First-principles data

- ZrSiO<sub>4</sub> (F222): PBEsol volume 19 Å³/atom; vs measured: ZrSiO4 (I41/amd): volume = 10.94 Å³/atom (diffraction)